Simulation summary

compound & space group & system & experiment & functional & remark & result \\
\hline
Al3P2As & P3m1 & -1.2% biaxial strain in the (0001) plane & - & DFT-PBEsol & - & strain normal to the (0001) plane 0.678 % \\
IrRhPt6 & P-6m2 & - & - & PET-OMAD-S (machine-learned potential) & - & energy of formation 0.09 eV/atom \\
CuPt-ordered InGaAs$_{2}$ & R3m & under biaxial strain of +1.2% in the (0001) plane & Ga0.5In0.5As (alloy, F-43m): band gap = 0.72 eV (polycrystal, 300 K, direct, n = 5e16 to 2.5e18 cm-3, photoconductivity) & DFT (LDA) & - & theoretical band gap 0.00 eV \\
ScAlO3 & R32 & +2% biaxial strain in the (0001) plane, other dimensions held & - & rigid-ion Morse (force field) & - & energy relative to the unstrained cell 13.65 meV/atom; mean in-plane stress, positive in tension 10.33 GPa \\
Al$_{4}$TeSe$_{2}$S & P3m1 & constrained to the Ga$_{4}$TeSe$_{2}$S lattice & - & PBE+D3(BJ) & - & lowest optical phonon at the zone centre (negative if imaginary) 25.97 cm⁻¹ \\
cubic NaTaO3 & Pm-3m & +2% biaxial strain in the (001) plane & - & DFT (LDA) & doubtful & mean electron mass 0.39 m_e \\
ZnSn$_{3}$O$_{4}$ & P4mm & - & - & rVV10 & doubtful: the cell is unstable against strain in DFT & elastic constant C11 91.66 GPa; elastic constant C12 82.31 GPa; elastic constant C13 14.64 GPa; elastic constant C33 25.02 GPa; elastic constant C44 -5.02 GPa \\
β-Si$_{3}$N$_{4}$ & P6$_{3}$/m & uniaxial [0001] strain of +0.75% & - & DFT-PBE & - & mean transverse strain -0.134 % \\
Ga$_{3}$AlAs$_{2}$Sb$_{2}$ & Pmm2 & - & - & PET-OMAD-S (machine-learned potential) & without LO-TO splitting & top optical phonon 346 cm-1 \\
In$_{3}$BN$_{4}$ & P3m1 & - & - & DFT-PBEsol & without LO-TO splitting & top optical phonon 1153 cm-1 \\
ZrS$_{2}$ & - & sheet & - & MS2 & without LO-TO splitting & top optical phonon 353 cm-1 \\
Pt3PdGe2Si2 & Pm & - & - & DFT-PBEsol & - & energy of formation -0.60 eV/atom \\
TiMo2ReTe8 & P-6m2 & at 3 GPa & - & optB88-vdW & - & density of states within about 0.4 eV of the Fermi level 0.448 states/eV per atom \\
Cs2BaSnI6 & P4/m & on the lattice of Cs2PbSnI6 & - & DFT-PBEsol & - & mean distance to the nearest neighbour 3.231 Å; mean distance from the Ba site to its 6 nearest neighbours 3.250 Å \\
Ta$_{2}$CP & P6$_{3}$/mmc & - & - & DFT-r2SCAN & - & density of states within about 0.2 eV of the Fermi level 0.285 states/eV per atom \\
InAsS$_{2}$ & P$\bar{6}$m2 & - & - & rVV10 & - & volume 24.5 Å³/atom \\
SbVS4 & P-6m2 & spins alternating (10-10) planes & - & vdW-DF-cx & doubtful: it includes the strain energy of another functional's geometry & energy relative to the ferromagnetic start 26.39 meV per V atom \\
TeSe$_{5}$ & C2 & under biaxial strain of -1.2% in the (001) plane & - & PBE+D3(BJ) & - & longest distance from Te to its first shell of neighbours 2.647 Å; strain normal to the (001) plane 0.757 % \\
NiRh$_{2}$ & I4/mmm & constrained to the NiCu$_{2}$ lattice & - & DFT-PBEsol & - & mean distance to the nearest neighbour 2.455 Å; mean distance from the Rh site to its 12 nearest neighbours 2.506 Å \\
Br$_{2}$Cl$_{3}$F$_{3}$ & Cm & - & - & PBE+D3(BJ) & - & lowest optical phonon at the zone centre (negative if imaginary) 14.93 cm⁻¹ \\
AsSbSTe2 & - & sheet, +1.6% biaxial strain in its plane & - & HSE06+D3(BJ) & doubtful & ionization energy 6.09 eV \\
CuAu-ordered GaAlN2 & P-4m2 & - & - & DFT-r2SCAN & - & energy relative to the Pmn21 structure 10.16 meV/atom \\
MgSiO$_{3}$ & Ibam & - & MgSiO3 (I): formation enthalpy = -1548.9 kJ/mol (298.15 K, HF solution calorimetry) & LAK & doubtful: it includes the strain energy of another functional's geometry & energy of formation -3.07 eV/atom \\
Cr4CN3 & Pm-3m & - & - & DFT-PBE & not the ground state; doubtful & energy of formation -0.44 eV/atom \\
AgGaS$_{2}$ & Pmn2$_{1}$ & - & - & r2SCAN+rVV10 & - & density of states within about 0.4 eV of the Fermi level 0.034 states/eV per atom \\
dhcp Al & - & initially P63/mmc & Al (Fm-3m): Young's modulus = 70 GPa (thin rod); Al (fcc, Fm-3m): shear modulus = 26.2 GPa (99.996 mass% purity) & MACE-MPA-0 (machine-learned potential) & - & shear modulus (Hill average) 24.97 GPa; Young's modulus (Hill average) 67.86 GPa; energy relative to the fcc structure 8.83 meV/atom \\
GeBi$_{2}$Sb$_{2}$Te$_{7}$ & P3m1 & +2% (0001) biaxial strain, out-of-plane dimension fixed & - & rev-vdW-DF2 & doubtful: the gap is so narrow that the bands may be inverted & hole mass (harmonic mean over directions) 0.088 m_e \\
ScBi$_{2}$FeO$_{6}$ & R3 & under biaxial strain of +2.4% in the (0001) plane & - & DFT-PBEsol & - & volume 13.3 Å³/atom \\
TaPtS$_{2}$Se$_{2}$ & P$\bar{3}$m1 & +1% (0001) biaxial strain, out-of-plane dimension fixed & - & PBE+D3(BJ) & - & mean distance to the nearest neighbour 2.500 Å; shortest distance from Pt to its first shell of neighbours 2.388 Å; longest distance from Pt to its first shell of neighbours 2.388 Å \\
CdZnSSe & R3m & - & - & Stillinger-Weber (force field) & - & elastic constant C44 34.42 GPa \\
rock-salt LuS & Fm-3m & - & formation enthalpy = -416.6 kJ/mol (powder, 298 K, Knudsen effusion mass spectrometry with Gibbs-Duhem integration) & DFT-PBE & - & energy of formation -1.86 eV/atom \\
Hg2AsI & R3m & - & - & PET-MAD-S 1.6 (machine-learned potential) & - & shear modulus (Hill average) 7.62 GPa; Young's modulus (Hill average) 20.89 GPa; elastic constant C11 54.23 GPa; elastic constant C12 31.42 GPa; elastic constant C13 10.13 GPa; elastic constant C33 39.95 GPa \\